With r²SCAN+rVV10, we obtain for neutral antisite sulfur on the silver sublattice in chalcopyrite-type silver iron sulfide (supercell size: 40 atoms) a net magnetic moment of the simulation cell (spin only) of 1 Bohr magnetons and a highest spin moment of any atom of 3.468 Bohr magnetons.

With TM, we obtain for the barium scandium zirconium oxide Ba$_3$Sc$_2$ZrO$_9$ [P$\bar{3}$m1, trigonal] a N(E) within ~0.4 eV of E$_F$ of 0.804 states/eV per atom.

With HSE06, we obtain for the (110) facet of MgSc$_3$Fe$_2$ intermetallic [P4/mmm, tetragonal] (4.4 Å slab) an electron work function of 2.86 eV.

Calculations on the (110) facet of GeSi$_2$ [I4$_1$/amd, tetragonal] (H-terminated 9.6 Å slab) with r2SCAN yield an E$_{vac}$ − E$_{VBM}$ of 5.11 eV.

Calculations on SnTaSc$_2$Ba$_4$O$_{12}$ [I4/mmm, tetragonal] with r²SCAN+D3(BJ)-ATM yield a ΔE$_f$ of -3.17 eV/atom.

Calculations on a substitutional germanium impurity at the aluminum site in C11b AlCr$_2$ [I4/mmm, tetragonal] (1/9 substitution) with vdW-DF3-opt2 yield a ΔE$_{sub}$ of 0.18 eV.

Calculations on a substitutional tellurium impurity at the selenium site (3-fold site) in Sb$_8$Se$_3$ [C2/m, monoclinic] (1/9 substitution) with HSE06+D3(BJ) yield a N(E) within ~0.4 eV of E$_F$ of 0.121 states/eV per atom.

Calculations on the manganese iron boride MnFeB$_2$ [Pmc2$_1$, orthorhombic] with PBEsol yield an average volume per atom of 7.9 Å³/atom.

With HSE06, we obtain for the (10-10) surface of Sc3Ru3BP2 [P-62m] (5.6 Å film) (remark: doubtful: it includes the strain energy of another functional's geometry) a surface energy γ of 2.30 J/m^2.

Calculations on a substitutional cobalt impurity at the magnesium site in CaIrO3-type magnesium metagermanate (1/6 substitution) with LDA yield a net magnetic moment of the simulation cell (spin only) of 3 Bohr magnetons and a highest spin moment of any atom of 2.597 Bohr magnetons.

Calculations on a neutral native indium interstitial in CuIn intermetallic [I4/m, tetragonal] (supercell size: 24 atoms) with r2SCAN yield a largest host-atom relaxation distance of 2.132 angstrom.

Calculations on a neutral palladium vacancy defect in BaPtPdIn$_2$ intermetallic [P4/nmm, tetragonal] (supercell size: 30 atoms) with rev-vdW-DF2 yield a N(E) within ~0.4 eV of E$_F$ of 0.576 states/eV per atom.

With PBEsol, we obtain for neutral antisite nickel on the vanadium sublattice in VNi$_6$In intermetallic [P4/mmm, tetragonal] (supercell size: 32 atoms) a N(E) within ~0.4 eV of E$_F$ of 1.009 states/eV per atom, a spin polarization P close to the Fermi level of -11.12 %, a net magnetic moment of the simulation cell (spin only) of 2.066 Bohr magnetons and a highest spin moment of any atom of 0.553 Bohr magnetons.

Calculations on Rb2ScInBr6 [R-3] with HSE06 yield a calculated widest band gap in the vicinity of the Fermi level of 3.565 eV and a calculated energy gap between occupied and unoccupied states of 3.565 eV.

With EAM (force field), we obtain for the (11$\bar{2}$0) facet of Ag$_2$Al$_7$ intermetallic [P$\bar{3}$1m, trigonal] (10.2 Å slab) a surface energy γ of 1.06 J/m^2.

With r2SCAN, we obtain for SnPb$_2$S$_2$Se [P$\bar{3}$m1, trigonal] a ΔE$_f$ of -0.59 eV/atom.

With DD-r²SCANH, we obtain for a substitutional germanium impurity at the indium site (next to 4 As) in ordered InP$_{0.5}$As$_{0.5}$ [Pmn2$_1$, orthorhombic] (1/16 substitution) (remark: doubtful) a net magnetic moment of the simulation cell (spin only) of 0.000 Bohr magnetons and a highest spin moment of any atom of 0.000 Bohr magnetons.

With PBEsol, we obtain for the (11-20) surface of CoCuAl5 [R3m] (4.2 Å film) a N(E) within ~0.2 eV of E$_F$ of 0.563 states/eV per atom and a highest spin moment of any atom of 1.400 Bohr magnetons.

Calculations on the barium aluminum bismuth oxide Ba$_2$AlBiO$_6$ [Fm$\bar{3}$m, cubic] with r2SCAN yield a calculated widest band gap in the vicinity of the Fermi level of 2.775 eV and a calculated energy gap between occupied and unoccupied states of 0.188 eV.

Calculations on the (001) facet of Ta$_2$Rh$_2$In intermetallic [I4/mmm, tetragonal] (8.4 Å slab) with TM (remark: doubtful: it includes the strain energy of another functional's geometry) yield a surface energy γ of 4.07 J/m^2.

With HSE06+D3(BJ), we obtain for a 2D form of Pt$_3$VS$_3$Se$_5$ [Cm, monoclinic] (thickness of 2 layers) a calculated band gap of 0.56 eV.

Calculations on the (010) facet of SrCF [C2/m, monoclinic] (10.2 Å slab) with PBEsol+D3(BJ) yield an E$_{vac}$ − E$_{VBM}$ of 4.52 eV.

With LDA+U, we obtain for a substitutional molybdenum impurity at the silicon site in CuSiO$_3$ (copper metasilicate) [Pmma, orthorhombic] (1/8 substitution) (remark: not the ground state; doubtful) a net magnetic moment of the simulation cell (spin only) of 6 Bohr magnetons and a highest spin moment of any atom of 0.714 Bohr magnetons.

With r2SCAN, we obtain for K$_2$UO$_4$ (potassium uranate) [I4/mmm, tetragonal] an average volume per atom of 17.8 Å³/atom. When it is measured, the volume is 17.62 Å³/atom (diffraction).